Crystal; Space group; System; Method; Computed energy gap [eV]; measured
MgZn2O3; P-3m1; ε_biax = +4.5% in the (0001) plane, all other strains zero; GW (G0W0@PBE); 2.77; MgZn2O3 (alloy, P63mc): band gap 3.99 eV (film, optical transmission)
MoVSe4; Cmmm; -; WC; 0.00; -